Computed values

Compound  Space group  System  Functional  Remark  Result  measured
GaAl3N4  Cm  ε_biax = +0.5% in the (001) plane  PBE+D3  -  average volume per atom 10.8 Å³/atom  -
CdHgS2  R3m  -  r²SCAN  -  E_f -0.52 eV per atom  -
SiC  R-3m  -  PBE+D4  -  average volume per atom 10.9 Å³/atom  SiC (R3m): volume 10.35 Å³/atom (diffraction)
BaCo2CO  Fmmm  -  RPBE  doubtful: it includes the strain energy of another functional's geometry  E_f -0.43 eV per atom  -
Sr2ZrTiO6  P4mm  -  PBEsol  -  computed direct band gap 2.321 eV  -
MgTaO3  Pm-3m  -  CHGNet 0.3.0 (machine-learned potential)  without LO-TO splitting  top zone-centre optical mode 504 1/cm  -
WMoSi4  C2/m  -  PET-MAD-S 1.6 (machine-learned potential)  -  average volume per atom 13.3 Å³/atom  -
CuAu-ordered InGaSb2  P-4m2  ε_biax = -4.5% in the (110) plane  PET-MAD-S 1.6 (machine-learned potential)  -  average volume per atom 30.4 Å³/atom  -
aluminum selenide  R3  ε_biax = +1.5% in the (0001) plane  SevenNet-0 (machine-learned potential)  -  E_strained − E_unstrained 2.125 meV/atom; mean in-plane stress σ_∥ (positive = tensile) 0.852 GPa  -
CoNiCu  P3m1  -  LDA  doubtful: it includes the strain energy of another functional's geometry  E_f 0.11 eV per atom  -
PZT 50/50  P4/mmm  -  PBE  without LO-TO splitting  top zone-centre optical mode 707 1/cm  -
MgCdZn2Te4  Cm  -  HSE06@PBE  -  computed direct band gap 1.998 eV  -
ScInN2  P4/mmm  -  PBEsol  -  ρ_calc 6.529 g/cc; mean NN distance 2.277 angstrom  -
vacancy-ordered double perovskite cesium platinum iodide  -  ε_biax = +2.4% in the (111) plane  r2SCAN+rVV10  -  E_strained − E_unstrained 3.819 meV/atom; mean in-plane stress σ_∥ (positive = tensile) 0.602 GPa  -
Al4PAs3  Amm2  applied [001]–[010] shear of +3.6%  HSE06@PBE  -  computed band gap 1.77 eV  -
Ni4AgCuSn2  P4/mmm  uniaxial strain ∥ [100]: +0.5%  PBEsol  -  average DOS within approximately ±0.2 eV of the Fermi level 0.559 states/eV per atom; E_strained − E_unstrained 0.001 meV/atom; tension-positive uniaxial stress 0.027 GPa  -
FeAu2Ni4  R-3m  -  PBE  -  ρ_calc 12.09 g/cc; mean NN distance 2.565 angstrom; lattice parameter along the a axis 2.704 angstrom; c-axis lattice parameter 44.53 angstrom; mean bond length between the Au site and its 12 nearest neighbours 2.733 angstrom  -
GeSb2Se4  R3m  -  HSEsol  doubtful  computed band gap 0.33 eV  -
InGaAl2P4  P3m1  ε_biax = +1.5% in the (0001) plane  GFN1-xTB (tight binding)  -  lowest ω_opt(Γ) (< 0 if imaginary) 49.20 1/cm  -
B2Al2N3P  Pm  -  PBEsol  -  static dielectric constant ε_0 12.9  -
Li2ZrWO6  R3  -  MACE-MPA-0 (machine-learned potential)  -  lowest ω_opt(Γ) (< 0 if imaginary) 132.0 1/cm  -
In2GeSiO7  Cm  -  HSE06@PBE  -  computed direct band gap 4.296 eV  -
VFeNi6  Cmmm  -  PBEsol  -  average DOS within approximately ±0.4 eV of the Fermi level 0.897 states/eV per atom; spin polarisation near the Fermi level -30.13 %; highest spin magnetic moment among all atomic sites 2.980 μB  -
W3MoO12  P4  ε_biax = -1% in the (100) plane  PBEsol  -  lowest ω_opt(Γ) (< 0 if imaginary) -204.7 1/cm  -